compound, space group, system, functional, remark, result, expt.
gallium(III) nitride (GaN), -, uniaxially strained by +1.5% along [11-20], GFN1-xTB (tight binding), -, average volume per atom 13 A^3/atom, unstrained GaN (P63mc): volume 11.52 Å³/atom (diffraction)
MgZnSe2, "R-3m, #166", -, PET-OMat-S (machine-learned potential), -, minimum optical phonon frequency ω_min at the Γ point (imaginary modes negative) 37.08 1/cm, -
HfSnTe4, "Imma, #74", -, r²SCAN, -, minimum optical phonon frequency ω_min at the Γ point (imaginary modes negative) 19.13 1/cm, -
Zn3SSe2, I-4m2, -, SevenNet-0 (machine-learned potential), without LO-TO splitting, top zone-centre optical mode 263 1/cm, -
Mo2CoNi2, "I4mm, #107", -, AM05, -, magnetization M 0.3 Bohr magnetons per atom, -
ZrWSi4, "P2, #3", -, LAK, -, DOS near EF (about ±0.4 eV) 0.243 states/eV per atom, -
BaCrSi2O7, Cmcm, -, r²SCAN, -, largest local magnetic moment (spin contribution) 2.050 μB, -
Pb2ZrSnO6, "P4mm, #99", -, PBEsol, -, me* 0.37 m₀, -
1T-hafnium diselenide, "P-3m1, #164", -, GW (G0W0@PBE), -, calculated electronic band gap 0.9 eV, band gap 1.13 eV (n-type)
HfSn3Se8, "I-42m, #121", under biaxial strain of +0.75% in the (001) plane, PBEsol, -, unit-cell parameter a 6.442 Å; lattice constant c 14.53 Å; mass per unit volume 6.425 g/cc; ⟨dNN⟩ 2.650 Å; shortest Se–neighbor distance in the first coordination shell 2.600 Å; maximum first-shell Se–neighbour separation r_max 3.119 Å, -
NiIBr, -, isolated sheet, r²SCAN, doubtful, ionization energy 5.4 eV, -
In2AlP2As, "P3m1, #156", -, r²SCAN, -, direction-averaged hole mass mh (harmonic mean) 0.206 m₀, -
MgCuF3, P2/m, -, HSE06+D3(BJ), -, calculated minimum direct band gap 4.350 eV, -
SnSiO4, "Cmmm, #65", -, rSCAN, -, calculated minimum direct band gap 2.892 eV, -
InAl4P5, R3m, -2% uniaxial strain along [0001], GFN1-xTB (tight binding), -, average volume per atom 22 A^3/atom, -
Ge4SeS3, "Pm, #6", -, PBE0, doubtful: it includes the strain energy of another functional's geometry, ΔE relative to the R3m configuration 0.424 meV per atom, -